Computed values

| Compound | Space group | Case | Theory | Remark | Result | measured |
|---|---|---|---|---|---|---|
| (110)-oriented WIr2In surface | P4/mmm, #123 | 8.1 Å slab | DFT (r2SCAN) | - | work function φ 4.7 eV | - |
| anticotunnite caesium sulphide | - | - | optB88-vdW | - | calculated widest gap in the density of states around EF 2.134 eV; calculated energy gap between occupied and unoccupied states 2.134 eV | - |
| CaCrO3 | - | film with its surfaces parallel to the (001) planes, approximately 8 Å thick | DFT (PBEsol) | not the ground state | net spin moment 0.4 μB/atom | - |
| Ca6CuPtAu | P312, #149 | - | PET-MAD-S 1.6 (machine-learned potential) | - | formation energy -0.4 eV per atom | - |
| ScRh4 | I4/m | (110) surface, 4.3 Å film | SCAN+rVV10 | - | electronic density of states near the Fermi level (within about 0.2 eV) 1.355 states/eV per atom | - |
| fergusonite yttrium orthoniobate | - | K on the Y site (KY), sublattice concentration 1/4 | r2SCAN+rVV10 | - | substitution energy 10.6 eV | - |
| CaBiS2Cl | C2/m | (100) surface, 19.7 Å film | DFT (r2SCAN) | - | electron affinity χ 4.0 eV | - |
| Rb3KH4 | Pm-3m | neutral K vacancy, 32-atom cell, from the pure elements | DFT-LDA | doubtful: it includes the strain energy of another functional's geometry | ΔEf 2.8 eV | - |
| (11-20)-oriented Ag3Al surface | P-6m2, #187 | 5.8 Å slab | hybrid DFT (HSE06) | doubtful | electronic density of states near the Fermi level (within about 0.2 eV) 0.271 states/eV per atom | - |
| NaGeP | P6_3mc, #186 | - | PET-OMAD-S (machine-learned potential) | - | G_VRH 26.44 GPa; E_VRH 65.42 GPa; stiffness matrix element C11 98.40 GPa; stiffness matrix element C12 22.81 GPa; stiffness matrix element C13 20.35 GPa; stiffness matrix element C33 60.10 GPa | - |
| (11-20)-oriented La3P2 surface | R-3m, #166 | 4.1 Å slab | DFT (r2SCAN) | - | average nearest-neighbor distance ⟨dNN⟩ 2.794 Å; geometric slab thickness excluding atomic radii 1.867 Å; shortest interatomic distance 2.781 Å | - |
| Cu5NiAl6 | P2/m, #10 | - | MACE-MPA-0 (machine-learned potential) | doubtful: it relaxed to a cell whose proportions differ from the given one's by over 8% | G_VRH 42.39 GPa; E_VRH 114.4 GPa; highest zone-center phonon frequency of the computed cell 327.2 cm-1; Poisson's ratio (Hill) 0.350; aggregate compressional wave velocity VP 5.673 km/s; transverse elastic wave velocity in the polycrystal 2.728 km/s | - |
| La3NiSn | P63/mmc | (10-10) surface, 19.2 Å film | HISS | - | work function φ 3.0 eV | - |
| C11b Cr2Al | I4/mmm, #139 | Re on the Cr site (ReCr), sublattice concentration 1/18 | MACE-MPA-0 (machine-learned potential) | - | substitution energy -0.1 eV | - |
| lead titanium oxide | P2_1/m, #11 | neutral missing Pb atom (VPb), vs. pure elements, 30 atoms/cell | hybrid DFT (HSE06) | - | ΔEf 4.2 eV | - |
| 6H-zinc(II) sulfide | P6_3mc, #186 | Ge on the S site (GeS) (site 1 of 3), sublattice concentration 1/24 | DFT (PBEsol) | - | substitution energy 4.0 eV | - |
| B2 WMo | - | Nb on the W site (NbW), sublattice concentration 1/16 | r2SCAN+SOC | - | electronic density of states near the Fermi level (within about 0.4 eV) 0.485 states/eV per atom | - |
| (110)-oriented SrGaTaO5 surface | C2/c, #15 | 10.4 Å slab | hybrid DFT (HSE06) | - | calculated minimum direct energy gap 5.372 eV | - |
| BaGe7P12 | R-3, #148 | Te on the P site (TeP) (site 1 of 2), sublattice concentration 1/24 | DFT (PBEsol) | - | calculated widest gap in the density of states around EF 0.676 eV; calculated energy gap between occupied and unoccupied states 0.000 eV | undoped BaGe7P12 (R-3): band gap 1.6 eV (powder, diffuse reflectance) |
| Cu2HgGeSTe3 | Cm, #8 | - | PET-MAD-S 1.6 (machine-learned potential) | - | G_VRH 20.92 GPa; E_VRH 55.56 GPa; Poisson's ratio (Hill) 0.328; aggregate compressional wave velocity VP 3.566 km/s; transverse elastic wave velocity in the polycrystal 1.804 km/s; Debye temperature from elastic wave velocities 202.4 K | - |
| Hf2ZrNbN4 | P4/mmm, #123 | neutral missing N atom (VN) (next to 4 Hf and 2 Zr), vs. pure elements, 32 atoms/cell | DFT (r2SCAN) | doubtful | ΔEf 3.6 eV | - |
| (110)-oriented HfTiMoNi surface | P4mm, #99 | 9.0 Å slab | optPBE-vdW | doubtful: it includes the strain energy of another functional's geometry | surface energy γ 2.1 J/m² | - |
| (100)-oriented BaPd2Sb2 surface | P4/nmm, #129 | 9.4 Å slab | DFT (r2SCAN) | - | average nearest-neighbor distance ⟨dNN⟩ 2.771 Å; geometric slab thickness excluding atomic radii 7.386 Å; shortest interatomic distance 2.598 Å | - |
| (001)-oriented PtPd8Sn2 surface | Immm, #71 | 17.8 Å slab | DFT (r2SCAN) | - | work function φ 4.8 eV | - |
| Mg2NiCu | Fm-3m | - | DFT (PBEsol) | - | electronic density of states near the Fermi level (within about 0.2 eV) 0.420 states/eV per atom; Fermi velocity averaged over the Fermi surface 7.894 10⁵ m/s; G_VRH 38.20 GPa; E_VRH 99.96 GPa; stiffness matrix element C11 106.4 GPa; stiffness matrix element C12 77.27 GPa | - |
| LaNi4Cu | P-6m2, #187 | neutral La self-interstitial (La(i)), vs. pure elements, 36 atoms/cell | DFT (r2SCAN) | - | ΔEf 3.8 eV | - |
| (11-20)-oriented HfZrCSb surface | P-3m1, #164 | 6.8 Å slab | hybrid DFT (HSE06) | doubtful: it includes the strain energy of another functional's geometry | surface energy γ 1.8 J/m² | - |
| (010)-oriented caesium selenide surface | Fdd2, #43 | 9.6 Å slab | hybrid DFT (HSE06) | - | calculated E_gap 2.3 eV | - |
| (10-10)-oriented Ag2CrO2 surface | P-3m1, #164 | 7.6 Å slab | HSE12s | - | highest spin magnetic moment among all atomic sites 2.641 μ_B | - |
| germanium(II) oxide | Pca2_1, #29 | P on the O site (PO), sublattice concentration 1/16 | r2SCAN+rVV10 | - | M_tot per cell 1 μ_B; highest spin magnetic moment among all atomic sites 0.229 μ_B | - |
| Fe5Co4Pd | P4/m, #83 | - | EAM (force field) | without LO-TO splitting | top zone-centre optical mode 294 cm-1 | - |
| KLiO | Cmce | (001) surface, 6.4 Å film | DFT (PBEsol) | - | calculated minimum direct energy gap 1.921 eV | - |